{"compound": "chalcopyrite CuBS2", "method": "SOGGA", "calculated max. energy gap near E_F [eV]": 1.585, "calculated occupied-unoccupied gap [eV]": 1.585, "expt.": "band gap = 3.61 eV (powder, UV-Vis diffuse reflectance)"}
{"compound": "In4P2AsSb", "space_group": "P3m1", "system": "Ge substituting for In (next to 3 P and 1 Sb), 1 in 16", "method": "r2SCAN+D3(BJ)-ATM", "remark": "doubtful: the moment doesn't fit the electron count, so bands are partly filled on this k-mesh", "total magnetization of the cell [μB]": 0.667, "largest local magnetic moment (spin contribution) [μB]": 0.099}
{"compound": "(10-10)-oriented Cu4Sc3Si2 surface", "space_group": "P-62m, hexagonal", "system": "slab thickness = 16.4 Å", "method": "r2SCAN meta-GGA", "mean NN distance [Å]": 2.519, "slab thickness between the outermost nuclei [Å]": 15.44, "minimum distance between any two atoms [Å]": 2.419}
{"compound": "(010)-oriented Co6TaTi5 surface", "space_group": "Cmmm, orthorhombic", "system": "slab thickness = 18.8 Å", "method": "r2SCAN+rVV10", "remark": "doubtful", "N(E) within ~0.2 eV of E_F [states/eV per atom]": 0.665, "electron spin polarization in an energy window around E_F [%]": 56.77, "largest local magnetic moment (spin contribution) [μB]": 1.432}
{"compound": "SnGe2SiSe8", "space_group": "P-4", "system": "neutral Sn interstitial, 48-atom cell, from the pure elements", "method": "PET-OMat-S (machine-learned potential)", "E_f [eV]": 0.22}
{"compound": "(100)-oriented Pd7ScAs2 surface", "space_group": "I4/mmm, tetragonal", "system": "slab thickness = 8.0 Å", "method": "HSE06 hybrid DFT", "N(E) within ~0.2 eV of E_F [states/eV per atom]": 0.311}
{"compound": "zirconium(IV) oxide", "space_group": "C2/m, monoclinic", "method": "PET-MAD-S 1.6 (machine-learned potential)", "mean atomic volume [Å³ per atom]": 14.9, "expt.": "ZrO2 (P21/c): volume = 11.88 Å³/atom (diffraction)"}
{"compound": "In5N3P2", "space_group": "Cm, monoclinic", "system": "Pb incorporated on the In sublattice (site 3 of 5), 1 of 15 replaced", "method": "HSE06 hybrid DFT", "substitution energy [eV]": 1.44}
{"compound": "Ca2Pd3Zn", "space_group": "R-3m", "system": "neutral Pd-on-Zn antisite, 24-atom cell", "method": "rMS-RPBEl", "N(E) within ~0.4 eV of E_F [states/eV per atom]": 0.371}
{"compound": "CdBr2", "space_group": "R-3m", "system": "sheet, 2 layers", "method": "r2SCAN+rVV10", "VBM depth below vacuum [eV]": 7.56}
{"compound": "(10-10)-oriented ordered CaMg1.5Zn0.5 surface", "space_group": "P6_3/mmc, hexagonal", "system": "slab thickness = 10.6 Å", "method": "r2SCAN meta-GGA", "N(E) within ~0.2 eV of E_F [states/eV per atom]": 0.769}
{"compound": "(110)-oriented Pd3Sr2 surface", "space_group": "Cmce, orthorhombic", "system": "slab thickness = 9.7 Å", "method": "DFT (PBEsol)", "N(E) within ~0.2 eV of E_F [states/eV per atom]": 0.443}
{"compound": "Pt3SnS8", "system": "neutral Pt-on-S antisite defect (site 1 of 4) in a sheet, 36 atoms/cell", "method": "r2SCAN meta-GGA", "remark": "doubtful", "VBM depth below vacuum [eV]": 6.47}
{"compound": "GaPd2La", "space_group": "P6_3/mmc, hexagonal", "method": "DFT (PBEsol)", "ΔE_f [eV/atom]": -0.83}
{"compound": "(100)-oriented AlRh5 surface", "space_group": "Cmmm, orthorhombic", "system": "slab thickness = 11.3 Å", "method": "DFT (PBEsol)", "WF [eV]": 5.02}
{"compound": "HfZr5Ru4", "space_group": "P4/mmm", "system": "(110) surface, 4.6 Å film", "method": "HSE06 hybrid DFT", "calculated VBM–CBM gap [eV]": 0.00}